| Compound | Space group | System | Theory | Remark | Result | experiment |
|---|---|---|---|---|---|---|
| ordered Hf0.5Zr0.5 | Cmmm | - | DFT (PBE) | - | DOS within ~0.2 eV of E_F 1.635 states/eV per atom | - |
| CuGaMg4O6 | P2/m | under 2 GPa pressure | DFT (PBEsol) | doubtful | direction-averaged hole mass m_h (harmonic mean) 2.897 m_e | - |
| ZrTi3Ge4Si4 | C2 | - | r2SCAN meta-GGA | - | volume 15.6 Å^3/atom | - |
| AlCd | R-3m | - | RPBE | doubtful | Fermi-surface average of v_F 14.19 10⁵ m/s | - |
| ordered PtSe1.5Te0.5 | P3m1 | - | optB86b-vdW | - | DOS within ~0.2 eV of E_F 0.523 states/eV per atom | - |
| ordered Ge1.5Si1.5N4 | R3 | - | HSE06@PBE | - | calculated band gap 4.61 eV | - |
| Ba2SnTiO6 | P4/mmm | -1% biaxial strain in the (110) plane | DFT (PBE) | - | conduction-band effective mass 0.66 m_e | - |
| HfO8Si3 | Immm | lattice parameters set to GeSi3O8 values | DFT (PBE) | - | calculated direct gap E_g,dir 3.922 eV | - |
| Rb2Se3 | Cmc2_1 | ε_[010] = -0.75%, uniaxial | vdW-DF-C09 | - | volume 32.0 Å^3/atom | unstrained Rb2Se3 (Cmc21): volume 34.02 Å³/atom (diffraction) |
| Ba2IrO4 | I4/mmm | - | DFT (PBE) | - | volume 15.7 Å^3/atom | - |
| CaF2-type CoSi2 | - | biaxial ε_∥ = -4.5%, (001) plane | DFT (PBEsol) | - | mass per unit volume 5.215 g/cm^3; average nearest-neighbor distance ⟨d_NN⟩ 2.289 angstrom; minimum first-shell distance around Co 2.289 angstrom; largest Co–ligand distance in the first coordination shell 2.289 angstrom; lattice strain Δd/d_0 of the (001) planes 6.389 % | unstrained CoSi2 (Fm-3m): density 4.9 g/cm³ (300 K) |
| hexagonal CuSe | - | biaxial ε_∥ = -0.8%, (0001) plane | PET-OMat-S (machine-learned potential) | - | volume 20.1 Å^3/atom | unstrained CuSe (P63/mmc): volume 19.31 Å³/atom (diffraction) |
| hexagonal Ag2O | P-3m1 | - | PBE+D3+SOC | - | volume 14.2 Å^3/atom | Ag2O (Pn-3m): volume 17.98 Å³/atom (diffraction) |
| TiTaRu2 | P4/mmm | at 4 GPa | DFT (PBEsol) | - | DOS within ~0.2 eV of E_F 0.749 states/eV per atom; Fermi-surface average of v_F 3.226 10⁵ m/s | - |
| matlockite ClFPb | - | - | SevenNet-0 (machine-learned potential) | - | volume 21.1 Å^3/atom | volume 20.40 Å³/atom (diffraction) |
| ordered In0.75Ga0.25N | P3m1 | - | PBE+D3 | doubtful: it includes the strain energy of another functional's geometry | ΔE_f -0.04 eV per atom | - |
| Bi2O8SbV | I-4 | - | LAK | - | conduction-band effective mass 2.44 m_e | - |
| As2In6P3Sb | P-4m2 | - | SevenNet-l3i5 (machine-learned potential) | - | VRH shear modulus G 24.34 GPa; Hill-averaged Young's modulus 62.47 GPa; single-crystal elastic constant C11 81.25 GPa; single-crystal elastic constant C12 24.64 GPa; single-crystal elastic constant C13 35.82 GPa; single-crystal elastic constant C33 77.10 GPa | - |
| BiMn5Zr12 | Immm | - | DFT (PBE) | - | volume 20.3 Å^3/atom | - |
| CNNbTa | Pmm2 | - | DFT-LDA | - | DOS within ~0.2 eV of E_F 0.540 states/eV per atom; Fermi-surface average of v_F 3.645 10⁵ m/s | - |
| GaInS3 | P6_3/mmc | - | r2SCAN meta-GGA | - | volume 21.2 Å^3/atom | - |
| Ni2O14Sn4Sr3 | C2 | - | PBE+U | - | cell length a 14.80 angstrom; b lattice parameter 8.584 angstrom; length of lattice vector c 5.452 angstrom; ∠(a, c) of the conventional cell 92.20 ° | - |
| MgMnOS | Cm | - | MACE-MPA-0 (machine-learned potential) | - | VRH shear modulus G 20.75 GPa; Hill-averaged Young's modulus 57.69 GPa; highest phonon frequency at q = 0 for the cell used in the calculation 495.4 cm-1; Poisson's ratio (Voigt–Reuss–Hill average) 0.390; longitudinal sound speed in the polycrystalline material 6.009 km/s; transverse wave speed c_T in a polycrystalline solid 2.549 km/s | - |
| BiCu3P | Pmm2 | - | PET-OMat-S (machine-learned potential) | - | ΔE_f 0.13 eV per atom | - |